DFT results

Q: What does r2SCAN give for the HfNb2O6 (110) surface (space group P42/mnm)?
A: The adsorption energy of whole H2 in r2SCAN is -0.21 eV.

Task: estimate the HSE06 result for Ag3Te4V (space group P-43m).
Answer: theoretical band gap 1.2 eV

Task: estimate the HSE06 result for KNaGa2O4 (space group Pc).
Answer: theoretical band gap 4.6 eV

Q: What does LDA give for the (101) surface of YGe3 (space group Cmcm)?
A: The work function is 4.0 eV.

Task: estimate the r2SCAN+rVV10 result for P2Se6Zn9 (space group Imm2).
Answer: net moment 0.0 μB per atom

Q: What does HSE06 give for Mg2P2Sr (space group P-3m1)?
A: The net moment is 0.0 μB per atom.

Task: estimate the r2SCAN result for D022 HfGa3 (space group I4/mmm).
Answer: net moment 0.0 μB per atom

Q: What does r2SCAN give for the (001) surface of Ni3Be2 (space group I4/mmm) (remark: on (001), nearest to Ni)?
A: The barrier to splitting gaseous H2O in r2SCAN is 0.00 eV, the barrier to splitting adsorbed H2O in r2SCAN is 0.61 eV, the transition-state energy for splitting H2O in r2SCAN is 0 eV and the energy of H2O's fragments side by side in r2SCAN is -1.19 eV.

Q: What does r2SCAN+rVV10 give for KNbTe2 (space group Cm)?
A: The theoretical band gap is 0.5 eV.

Q: What does r2SCAN+U give for GaLa2NiO6 (space group C2/m)?
A: The energy of formation is -2.7 eV per atom.

Task: estimate the HSE06 result for orthorhombic NiO3Y.
Answer: theoretical band gap 0.9 eV

Q: What does r2SCAN give for 1T-MnSe2 (space group P-3m1)?
A: The density is 5.32 g/cm³, the energy above competing phases is -30 meV/atom, the cohesive energy is 3.44 eV/atom and the states at Fermi level is 0.25 per eV per atom.

Task: estimate the r2SCAN result for B3V (space group P63/mmc).
Answer: density 4.46 g/cm³, energy above competing phases 44 meV/atom, cohesive energy 6.32 eV/atom and states at Fermi level 0.08 per eV per atom

Task: estimate the HSE06 result for a neutral O vacancy in InAs2O6 (space group P63).
Answer: change of the net moment by a vacancy 0.00 μB

Q: What does r2SCAN+rVV10 give for Cl6InV2 (space group P2/m)?
A: The shear modulus is 8 GPa and the Young's modulus is 20 GPa.

Q: What does r2SCAN give for Ca4N4Ti (space group P-43n) (no spin)?
A: The volume is 15 Å³ per atom.
Measurements on Ca4N4Ti (P-1) find a volume of 15.77 Å³/atom (diffraction).

Q: What does r2SCAN give for the B4Pt9Re3 (0001) surface (space group P-62m)?
A: The surface energy is 1.4 J/m².

Task: estimate the G0W0 with spin-orbit coupling result for CdHg2S3SeZn (space group Cm).
Answer: theoretical band gap 1.2 eV

Task: estimate the r2SCAN+rVV10 result for the Be3Cd4S8Zn (010) surface (space group Pc).
Answer: ionization potential 6.4 eV

Task: estimate the r2SCAN result for the (12-32) surface of W7Mo (space group R-3m).
Answer: work function 4.3 eV

Q: What does r2SCAN give for Al35GdN36 (space group P3m1)?
A: The energy of formation is -1.6 eV per atom.

Task: estimate the HSE06 with spin-orbit coupling where it matters, at 300 K result for Be2S3Zn (space group Imm2).
Answer: density-of-states mass of the holes in HSE06 1.02 mₑ

Q: What does r2SCAN give for RbSc3Zr2N6 (space group P-3m1)?
A: The energy of formation is -1.8 eV per atom.

Q: What does r2SCAN give for AlLiO2 (space group I41/amd)?
A: The density is 3.53 g/cm³, the energy above competing phases is 32 meV/atom and the cohesive energy is 5.65 eV/atom.
In the lab, AlLiO2 (I41/amd) shows a density of 3.51 g/cm³ (δ).

Q: What does r2SCAN, harmonic give for Li3O4Ta (space group I-43m)?
A: The lowest optical phonon at Γ (negative if imaginary) by r2SCAN is 101 cm⁻¹, the highest phonon at Γ without the LO shift by r2SCAN is 836 cm⁻¹, the lowest phonon among the waves that double the cell (negative if imaginary) by r2SCAN is 69 cm⁻¹, the most imaginary phonon (negative, or 0 if there is none) by r2SCAN is 0 cm⁻¹, the top of the phonon spectrum by r2SCAN is 845 cm⁻¹ and the mean phonon frequency by r2SCAN is 381 cm⁻¹.

Task: estimate the r2SCAN result for FeH6Mn2 (space group Fm-3m).
Answer: volume 7 Å³ per atom

Task: estimate the r2SCAN+rVV10 result for the Cu2GaInS4 (102) surface (space group I-4).
Answer: surface energy 0.7 J/m²

Q: What does r2SCAN give for Nb4NiSe8 (space group P63/mmc)?
A: The density is 6.65 g/cm³, the energy above competing phases is -11 meV/atom, the cohesive energy is 4.85 eV/atom and the states at Fermi level is 0.32 per eV per atom.

Q: What does r2SCAN give for B3Ga2MgTi (space group P-3m1)?
A: The density is 4.82 g/cm³, the cohesive energy is 4.85 eV/atom and the states at Fermi level is 0.149 per eV per atom.

Q: What does HSE06 give for F9K5O6Ti4 (space group P-3m1)?
A: The net moment is 0.0 μB per atom.

Q: What does r2SCAN give for AlTe (space group P63/mmc)?
A: The electronic permittivity by r2SCAN is 6.65.

Task: estimate the r2SCAN result for K4SnF3 (space group I-43m).
Answer: net moment 0.0 μB per atom